Calculated properties

crystal  symmetry  theory  volume [Å³/atom]  measured
CGeSn2  P-4m2  rev-vdW-DF2  23.0  -
fluorite TiO2  Fm-3m  AM05  9.1  TiO2 (P42/mnm): volume 10.41 Å³/atom (diffraction)